{"formula": "hexagonal Ta₄ZrVN₆", "sg": "P-6, hexagonal", "xc": "rMS-RPBEl", "V/N [Å³ per atom]": 11.3}
{"formula": "monoclinic Sr₂HgO₂Br₂", "sg": "C2/m, monoclinic", "xc": "RS-DDH", "calculated band gap [eV]": 5.47}
{"formula": "monoclinic Bi₂Se₅", "sg": "C2/m, monoclinic", "xc": "rVV10", "density [g/cm^3]": 6.450, "mean nearest-neighbor separation [angstrom]": 2.744, "lattice parameter a [angstrom]": 13.53, "length of lattice vector b [angstrom]": 4.005, "cell length c [angstrom]": 8.948, "β (conventional cell) [°]": 120.3}
{"formula": "hexagonal DyHBr₂", "sg": "P6₃/mmc, hexagonal", "xc": "r2SCAN+D3(BJ)", "calculated band gap [eV]": 0.00}
{"formula": "tetragonal RuTi₂", "sg": "I4/mmm, tetragonal", "xc": "PBEsol", "elastic constant C13 [GPa]": 111.8, "elastic constant C33 [GPa]": 283.0, "elastic constant C44 [GPa]": 85.05, "Hill-averaged Poisson ratio": 0.285, "polycrystalline P-wave velocity [km s⁻¹]": 6.348, "vt (polycrystal) [km s⁻¹]": 3.479}
{"formula": "tetragonal Na₂MgSnSe₄", "sg": "I-4, tetragonal", "case": "under an applied pressure of 1.5 GPa", "xc": "MACE-MPA-0 (machine-learned potential)", "V/N [Å³ per atom]": 27.9}
{"formula": "BaSrI3Cl", "sg": "R3m", "xc": "HSE06", "formation energy per atom [eV per atom]": -2.14}
{"formula": "hexagonal YIr", "sg": "P6₃/mmc, hexagonal", "xc": "PBEsol", "formation energy per atom [eV per atom]": -0.65, "experimental value": "YIr (Pm-3m): formation enthalpy -132 kJ/mol (powder, direct synthesis calorimetry at 1473 K)"}